When scandium orthoaluminate perovskite is calculated with PBE0, the elastic stiffness constant C33 is 418 GPa, the elastic stiffness constant C44 is 125 GPa and the elastic stiffness constant C66 is 168 GPa. We ran optB88-vdW on wolframite-type magnesium wolframate and found that its computed E_gap is 3.3 eV. When it is measured, the optical gap is 4.17 eV (at an unstated temperature, by ultraviolet–visible spectroscopy, on a sample made by solid-state reaction). When spinel cobalt(II) chromite [Fd-3m, cubic] is calculated with revPBE, the computed Eg^dir is 0.87 eV. In experiments on it, the band gap is 2.5 eV (single crystal, 10 K, optical conductivity onset from reflectivity). We ran r2SCAN+D3 on CsDyZnTe3 (cesium dysprosium zinc telluride) [Cmcm, orthorhombic] and found that its formation energy per atom is -1.3 eV per atom. When antimony telluride iodide [C2/m, monoclinic] is calculated with r2SCAN+D4, the computed E_gap is 1.0 eV. Measurements on SbTeI (phase not stated) find an optical gap of 1.25 eV (along c, light polarised E parallel to c). We ran r2SCANh on alpha-potassium acid fluoride [I4/mcm, tetragonal] (remark: without LO-TO splitting) and found that its highest Γ-point phonon frequency is 1357 cm⁻¹. Experiment gives it a highest zone-centre phonon of 1450 cm⁻¹ (infrared absorption between 90 and 293 K). We ran revPBE on wurtzite aluminium nitride [P63mc, hexagonal] and found that its unit-cell parameter a is 3.145 Å and its c is 5.042 Å. Measurements on it find a = 3.11, c = 4.982 Å (fully relaxed). When AlTi4N3 (aluminum titanium nitride) [P63/mmc, hexagonal] is calculated with DFT-PBE, the cell volume per atom is 11 A^3/atom. Experiment gives it a volume of 11.33 Å³/atom (diffraction). We ran vdW-DF-cx on Zr2Ga [I4/mcm] and found that its unit-cell parameter a is 6.641 Å and its c is 5.391 Å. In the lab, Zr2Ga (I4/mcm) shows a = 6.712, c = 5.443 Å (CuAl2 type). When NbIr [P4/mmm] is calculated with DFT-PBE, the elastic stiffness constant C33 is 440 GPa, the elastic stiffness constant C44 is 133 GPa and the elastic stiffness constant C66 is 49.1 GPa. We ran r2SCAN-L on rhombohedral titanous fluoride and found that its computed Eg^dir is 0.39 eV. We ran optB88-vdW on potassium hexaboride [Pm-3m, cubic] and found that its formation energy per atom is -0.1 eV per atom. We ran BLYP on chalcopyrite copper gallium ditelluride and found that its cell volume per atom is 30 A^3/atom. When wurtzite indium mononitride [P63mc, hexagonal] is calculated with PBE0, the unit-cell parameter a is 3.536 Å and the c is 5.700 Å. Measurements on InN (P63mc) find a = 3.54, c = 5.704 Å (hexagonal). We ran r2SCAN0 on EuKGeS4 [P21, monoclinic] and found that its formation energy per atom is -1.3 eV per atom. When RTP [Pna21, orthorhombic] is calculated with PBE0, the formation energy per atom is -2.7 eV per atom.